DFT results

[SevenNet-l3i5 (machine-learned potential)] In4AsBi3 in Pmm2: bulk modulus K = 42 GPa
[GGA-PBEsol] monoclinic ordered Cd0.75Zn0.25Se in No. 8: bulk modulus K = 54 GPa
[TASK] monoclinic Ag1 Bi2 O6 P1 in No. 10: electron effective mass = 1.58 m_0
[HSE] KLaSi2O6 in Fm-3m: ΔH_f = -2.7 eV per atom
[HSE] Sr2SiGeN4 in I-4: computed energy gap = 4.7 eV
[HSE06+D3] cinnabar-type mercury monoxide, +0.8% uniaxial strain parallel to [0001] (remark: doubtful: two programs disagree under rVV10): computed energy gap = 2.7 eV [observed: unstrained HgO (Pnma): band gap = 2.2 eV]
[r²SCAN] tetragonal BiTaO4 (bismuth orthotantalate) in No. 88: lowest optical phonon frequency at Γ (imaginary shown as negative) = 59.93 cm⁻¹, average ε_∞ = 5.460, polarization-averaged long-wavelength refractive index = 2.337, n_e − n_o = -0.096
[r²SCAN] cubic Ni1 Ti2 W1 in No. 225, +0.5% uniaxial strain parallel to [001]: average volume per atom = 15 Å³ per atom
[GGA-PBEsol] hexagonal Ba2 Si1 Zn3 in No. 187: product of resistivity and electron mean free path in the ab plane = 16.29 10⁻¹⁶ Ω m², isotropic Poisson ratio (VRH) = 0.340, v_L (polycrystal) = 3.398 km s⁻¹, polycrystalline transverse sound velocity = 1.673 km s⁻¹, elastic-constant Debye temperature T_D = 187.6 K
[r²SCAN] Ba2AuAs in R3m (remark: without LO-TO splitting): top zone-centre optical mode = 137 cm⁻¹
[r²SCAN] tetragonal ordered MgSe0.25Te0.75 in No. 121: lowest optical phonon frequency at Γ (imaginary shown as negative) = 63.37 cm⁻¹, average ε_∞ = 4.822, polarization-averaged long-wavelength refractive index = 2.196, n_e − n_o = 0.004
[r²SCAN] monoclinic Hf1 Mg5 in No. 10 (remark: doubtful: a label or description may not fit the structure that was computed): cell length a = 4.534 Å, cell length b = 4.598 Å, c lattice constant = 6.699 Å
[r²SCANh] rhombohedral BaHfS3 (barium hafnium sulfide) in No. 167: computed energy gap = 2.1 eV
[LDA] Rh3Sn in Pm-3m: ΔH_f = -0.2 eV per atom
[rVV10] rhombohedral tetraaluminium tricarbide: average volume per atom = 12 Å³ per atom [observed: volume = 11.42 Å³/atom (diffraction)]
[PBEsol+D3(BJ)] tetragonal Ag2 Pb1 S4 Zn1 in No. 82: average volume per atom = 23 Å³ per atom
[SevenNet-0 (machine-learned potential)] cubic Cu1 Pd1 Sc1 Y1 in No. 216: G_VRH = 12.74 GPa, modulus of elasticity (Hill average) = 36.38 GPa, c11 = 104.5 GPa, c12 = 73.80 GPa, c44 = 11.24 GPa, isotropic Poisson ratio (VRH) = 0.428
[r²SCAN] tetragonal ordered Rb1.5K0.5Te in No. 115: ΔH_f = -1.2 eV per atom
[LAK] CuAu-type NiPt: computed energy gap = 0.0 eV [observed: Pt0.5Ni0.5 (alloy, disordered fcc, Fm-3m): band gap = 0 eV (a metal, no gap)]
[GGA-PBEsol] La2AlTe in P4/mmm: c44 = 12.76 GPa, polarization-averaged intraband plasma energy = 3.134 eV, ab-plane unscreened plasma frequency = 2.955 eV, bare c-axis plasma frequency ω_p,c = 3.465 eV, direction-averaged ρλ = 20.82 10⁻¹⁶ Ω m², product of resistivity and electron mean free path in the ab plane = 22.58 10⁻¹⁶ Ω m²
[RS-DDH] orthorhombic Au1 Cs1 Mg1 Te2 in No. 67, ε_biax = -3% in the (010) plane: computed lowest direct band-gap energy E_dir = 3.392 eV
[PET-OMat-S+D3(BJ) (machine-learned potential)] orthorhombic Ba1 Sb1 Tl1 in No. 36: average volume per atom = 38 Å³ per atom
[GGA-PBEsol] tetragonal Ag2 Mg1 Se4 Sn1 in No. 111, +3% uniaxial strain parallel to [001] (remark: without LO-TO splitting): top zone-centre optical mode = 287 cm⁻¹
[HSE] tetragonal Ag5 Br1 F4 in No. 87: average volume per atom = 17 Å³ per atom
[PET-MAD-S 1.6 (machine-learned potential)] HfVWSi6 in Fmm2 (remark: without LO-TO splitting): top zone-centre optical mode = 406 cm⁻¹
[GGA-PBEsol] Y2RuCoZn in Imm2: ΔH_f = -0.3 eV per atom
[GGA-PBEsol] orthorhombic Y2O3 (yttrium sesquioxide) in No. 60, P = 20 GPa (remark: without LO-TO splitting): top zone-centre optical mode = 645 cm⁻¹ [observed: Y2O3 (Ia-3) at ambient pressure: highest zone-centre phonon = 592 cm⁻¹ (powder, Raman)]
[r²SCAN] orthorhombic ordered Cd0.125Zn0.875Se0.25Te0.75 in No. 25, ε_biax = +0.8% in the (010) plane (remark: without LO-TO splitting): top zone-centre optical mode = 204 cm⁻¹
[HSE] orthorhombic Al3 Ni2 Pt1 in No. 65: average volume per atom = 13 Å³ per atom
[r²SCAN] trigonal ordered Hf0.5Ti1.5GeC3 in No. 156, lattice fixed to that of HfTi3Si2C6: average nearest-neighbour interatomic distance = 1.995 Å, ⟨d⟩ from the Ge site to its 4 NNs = 1.984 Å
[GGA-PBEsol] tetragonal Ca2 N1 Ni1 Pt1 in No. 123: ΔH_f = -0.7 eV per atom
[r²SCAN] tetragonal Co1 P1 Ta4 in No. 97 (remark: doubtful): ρ_ab (phonon-limited, 300 K) = 93.26 micro-ohm cm, phonon-induced electrical resistivity in the c direction at room temperature = 60.33 micro-ohm cm, dimensionless electron–phonon coupling λ_el-ph = 0.202, electron mean free path λ (300 K) = 7.120 nm